First-principles data

Q: What does r2SCAN give for (110) cleavage with Sn replacing Cu atoms at the fracture plane in cubic copper (Fm3̄m, cubic) (2.77 Sn atoms/nm² (1 per 4 primitive surface cells), charge-neutral supercell, cleaved between atomic layers 1.26 Å apart, Sn on the relaxed cleavage surface)?
A: The work function (of the face with Sn) is 4.37 eV.

Measurements on Ru (hcp, P63/mmc) find a work function of 4.71 eV (298 K).
Task: estimate the RPBE//rev-vdW-DF2 result for hexagonal ruthenium (101̄5) (P6₃/mmc, hexagonal) (outer planes as cut: Ru/Ru/Ru/Ru at depths of 0.0/0.1/0.8/0.9 Å) (remark: not checked against measurements).
Answer: work function 4.41 eV

Q: What does PBEsol give for Rh(111) surface alloy with 25 at.% Ru in the outermost layer (remark: the added element's arrangement is assumed)?
A: The work function is 5.29 eV.

Q: What does r2SCAN+rVV10//rev-vdW-DF2 give for tetragonal copper dialuminide (110) (I4/mcm, tetragonal) (outer planes as cut: Cu2/Al/Al2/Al at depths of 0.0/0.8/2.1/3.5 Å, axes: 6.0 × 6.0 × 4.9 Å) (remark: not checked against measurements)?
A: The work function is 4.56 eV.

Measurements on Mo (Im-3m) find a work function of 4.53 eV (one particular crystal face).
Q: What does RPBE on rescaled PBEsol geometries give for cubic molybdenum (301) (Im3̄m, cubic) (vicinal to (100), no surface reconstruction) (remark: not checked against measurements)?
A: The work function is 3.70 eV.

Q: What does r2SCAN+rVV10 give for Ir(111) with Pb in a quarter of its top layer (remark: the added element's arrangement is assumed)?
A: The work function is 4.31 eV.

Experimentally, NiAl (Pm-3m) has a work function of 4.8 eV (single crystal, (110) face).
Q: What does PBEsol give for cubic nickel monoaluminide (430) (Pm3̄m, cubic) (unreconstructed vicinal with (110) terraces, minimum-energy edge termination in PBEsol with chemical potentials halfway between their limits, least coordinated site 8-coordinate Al, 0.5 extra Al per repeat compared with bulk and terraces) (remark: not checked against measurements)?
A: The work function is 4.58 eV.

Experimentally, NiSi (Pnma) has a work function of 4.82 eV.
Q: What does r2SCAN+rVV10//rev-vdW-DF2 give for the (001) surface of NiSi (Pnma) (outer planes as cut: Ni/Si/Si/Ni at depths of 0.0/0.6/1.5/2.1 Å, axes: 5.2 × 3.4 × 5.6 Å) (remark: not checked against measurements)?
A: The work function is 4.44 eV.

Q: What does RPBE//rev-vdW-DF2 give for tetragonal niobium trialuminide (103) (I4/mmm, tetragonal) (outer planes as cut: Nb/Al/Al/Al at depths of 0.0/0.6/1.2/1.7 Å, axes: 3.8 × 3.8 × 8.6 Å) (remark: not checked against measurements)?
A: The work function is 3.39 eV.

Q: What does r2SCAN+rVV10 on rescaled PBEsol geometries give for cobalt disilicide (112) (unreconstructed fluorite lattice, miscut from (111), terraces capped by a whole Si-Co-Si triple layer, third most favourable edge in PBEsol with chemical potentials halfway between their limits, 4-coordinate Co as the most undercoordinated atom, 1 Si atom missing per repeat compared with the bulk and terraces) (remark: not checked against measurements)?
A: The work function is 4.54 eV.

Experimentally, Ni2Si (Pnma) has a work function of 4.94 eV.
Task: estimate the RPBE//rev-vdW-DF2 result for orthorhombic dinickel silicide (110) (Pnma, orthorhombic) (outer planes as cut: Ni/Si/Si/Ni at depths of 0.0/0.1/0.4/0.5 Å, axes: 5.0 × 3.7 × 7.0 Å) (remark: not checked against measurements).
Answer: work function 4.64 eV

When IrSi (Pnma) is measured, the work function is 5.08 eV (photoemission in UHV).
Q: What does optB88-vdW//rev-vdW-DF2 give for orthorhombic iridium monosilicide (102) (Pnma, orthorhombic) (outer planes as cut: Ir/Si/Si/Ir at depths of 0.0/0.1/0.4/0.5 Å, axes: 5.6 × 3.3 × 6.3 Å) (remark: not checked against measurements)?
A: The work function is 5.14 eV.